Task: estimate the DFT (PBEsol) result for a (11-20) film of LaScP2 (about 12 Å thick (on the ordered crystal's own axes), with Y for the outermost La).
Answer: near-Fermi-level density of states (DOS, window half-width ≈ 0.2 eV) 0.362 states/eV per atom

Task: estimate the DFT (LDA) result for an arsenic dopant on a nitrogen site (AsN) in wurtzite BN (1 out of 36) (remark: doubtful: it includes the strain energy of another functional's geometry).
Answer: ΔE_sub 10.32 eV

Task: estimate the HSEsol result for the tetragonal Y5Bi4S(110) surface (I4/m) (t_film = 13.6 Å).
Answer: calculated VBM–CBM gap 0.00 eV

Task: estimate the DFT (PBEsol) result for the orthorhombic Fe3Ni2(100) surface (Pmna) (t_film = 8.0 Å).
Answer: near-Fermi-level density of states (DOS, window half-width ≈ 0.2 eV) 1.079 states/eV per atom, DOS spin polarization near EF -55.04 % and maximum local spin moment 2.724 μB

Q: What does r²SCAN+D3(BJ) give for the tetragonal ZrTi2Nb2N5(110) surface (I4mm) (t_film = 8.7 Å)?
A: The vacuum work function is 2.53 eV.

Task: estimate the PBEsol+SOC result for cubic UAuCu4 (F-43m) (remark: not the ground state; doubtful: the run may have ended in a false, metastable or unconverged electronic or spin state).
Answer: near-Fermi-level density of states (DOS, window half-width ≈ 0.4 eV) 1.282 states/eV per atom and maximum local spin moment 0.034 μB

Task: estimate the r²SCAN+D3(BJ)-ATM result for the tetragonal ScNb2Si2(100) surface (P4/mbm) (t_film = 17.1 Å).
Answer: surface energy γ 2.94 J/m^2

Q: What does WC give for a neutral interstitial lithium atom (Li_i) in hexagonal GdH3 (P-3c1) (24 atoms per supercell) (remark: doubtful)?
A: The DOS spin polarization near EF is -76.43 %.

Q: What does MS-B86bl give for a carbon dopant on a germanium site (CGe) in orthorhombic CuGeO3 (1 out of 6) (remark: not the ground state; doubtful)?
A: The calculated maximum bandgap in the neighbourhood of the Fermi energy is 0.678 eV.
In experiments on undoped CuGeO3 (orthorhombic chain germanate, Pmma), the band gap is 3.5 eV (optical absorption).

Q: What does DFT (r2SCAN) give for CaNb2O6 (C2/m)?
A: The E_form is -3.11 eV atom⁻¹.
Experiment gives CaNb2O6 (Pbcn) a formation enthalpy of -2675.2 kJ/mol, or -3.0807 eV/atom (298 K).

Q: What does PET-MAD-S 1.6 (machine-learned potential) give for an osmium dopant on a ruthenium site (OsRu) in tetragonal Sc4RuAg (P4/mmm) (1 out of 4)?
A: The ΔE_sub is 0.22 eV.

Task: estimate the rev-vdW-DF2 result for W5As4 (I4/m) (remark: doubtful: it includes the strain energy of another functional's geometry).
Answer: E_form 0.04 eV atom⁻¹

Q: What does HSE03 give for YMo4Cu3O12 (Im-3)?
A: The near-Fermi-level density of states (DOS, window half-width ≈ 0.4 eV) is 0.411 states/eV per atom.

Q: What does DFT (r2SCAN) give for the triclinic Ni8SnAs2(001) surface (P-1) (t_film = 18.0 Å)?
A: The calculated VBM–CBM gap is 0.00 eV.

Task: estimate the DFT (PBEsol) result for a neutral palladium antisite on the titanium site (PdTi) in cubic Ti6IrPd (Pm-3) (32-atom supercell, elemental reference states).
Answer: defect formation enthalpy ΔHf -0.90 eV

Q: What does DFT (r2SCAN) give for the tetragonal B3N2P(100) surface (I-4m2) (t_film = 8.3 Å)?
A: The surface energy γ is 1.13 J/m^2.

Q: What does DFT (PBEsol) give for tetragonal Ir2PtAl2Co (I4/mmm)?
A: The mean atomic volume is 13.4 Å³ per atom.

Q: What does DFT (LDA) give for PuMn2Si2 (I4/mmm)?
A: The near-Fermi-level density of states (DOS, window half-width ≈ 0.2 eV) is 1.893 states/eV per atom, the DOS spin polarization near EF is 74.60 % and the maximum local spin moment is 4.530 μB.

Task: estimate the r²SCAN-L result for a neutral interstitial boron atom (B_i) in tetragonal CrPd4Au4 (I4/mmm) (27 atoms per supercell) (remark: not the ground state).
Answer: near-Fermi-level density of states (DOS, window half-width ≈ 0.4 eV) 0.571 states/eV per atom, DOS spin polarization near EF 37.14 % and maximum local spin moment 3.401 μB

Task: estimate the HSEsol result for the orthorhombic Zr3B4(010) surface (Immm) (t_film = 8.8 Å) (remark: doubtful: it includes the strain energy of another functional's geometry).
Answer: surface energy γ 3.47 J/m^2

Q: What does GAM give for an oxygen dopant on a nitrogen site (ON) (site 1 of 2) in monoclinic ScZr5N6 (C2/m) (1 out of 18)?
A: The ΔE_sub is -1.94 eV.

Q: What does HSEsol give for Se substituting for W in wolframite-type MgWO4 (P2/c) (1 in 8)?
A: The calculated maximum bandgap in the neighbourhood of the Fermi energy is 4.325 eV and the calculated electronic gap between occupied and empty levels is 4.325 eV.
When undoped MgWO4 (wolframite, monoclinic, P2/c) is measured, the band gap is 4.06 eV.

Task: estimate the PBEsol+U result for geikielite (MgTiO3) (R-3).
Answer: calculated maximum bandgap in the neighbourhood of the Fermi energy 3.767 eV and calculated electronic gap between occupied and empty levels 3.767 eV
Experiment gives it a band gap of 3.7 eV (geikielite).

Q: What does r²SCAN+SOC give for a neutral selenium vacancy defect (VSe) (site 3 of 3) in rhombohedral La8Ge3Se5 (R-3m) (32 atoms per supercell)?
A: The near-Fermi-level density of states (DOS, window half-width ≈ 0.4 eV) is 0.395 states/eV per atom.

Q: What does HISS give for the cubic RhZnSn(110) surface (F-43m) (t_film = 10.7 Å)?
A: The calculated VBM–CBM gap is 0.00 eV.

Q: What does DFT (r2SCAN) give for a nitrogen dopant on a boron site (NB) in tetragonal LaMn2BSi2 (P4/mmm) (1 out of 4) (remark: doubtful: the cells may be in different spin or electronic states, so their differences needn't come from the stated change)?
A: The near-Fermi-level density of states (DOS, window half-width ≈ 0.4 eV) is 0.385 states/eV per atom, the DOS spin polarization near EF is -23.33 %, the net magnetic moment of the simulation cell (spin only) is 22.45 μB and the maximum local spin moment is 3.001 μB.

Q: What does hybrid DFT (HSE06) give for tetragonal Co2Fe (I4/mcm) (remark: doubtful: it includes the strain energy of another functional's geometry)?
A: The E_form is 0.24 eV atom⁻¹.

Task: estimate the hybrid DFT (HSE06) result for a selenium dopant on an oxygen site (SeO) in cubic CaCu3Sn4O12 (Im-3) (1 out of 24).
Answer: calculated maximum bandgap in the neighbourhood of the Fermi energy 2.171 eV, calculated electronic gap between occupied and empty levels 2.171 eV, net magnetic moment of the simulation cell (spin only) 6 μB and maximum local spin moment 0.762 μB

Q: What does hybrid DFT (HSE06) give for the orthorhombic YPdGe2(001) surface (Cmcm) (t_film = 6.4 Å)?
A: The calculated VBM–CBM gap is 0.00 eV.

Q: What does hybrid DFT (HSE06) give for tetragonal AgZnPS4 (I-4)?
A: The E_form is -0.46 eV atom⁻¹.

Task: estimate the hybrid DFT (HSE06) result for Cu4TeSeS2 (P1).
Answer: near-Fermi-level density of states (DOS, window half-width ≈ 0.4 eV) 0.093 states/eV per atom

Task: estimate the DFT (PBEsol) result for a thin film exposing the (100) face of CuNiO2 (thickness ≈ 7 Å, indices referred to the ordered cell).
Answer: near-Fermi-level density of states (DOS, window half-width ≈ 0.2 eV) 0.368 states/eV per atom, DOS spin polarization near EF 31.96 % and maximum local spin moment 1.165 μB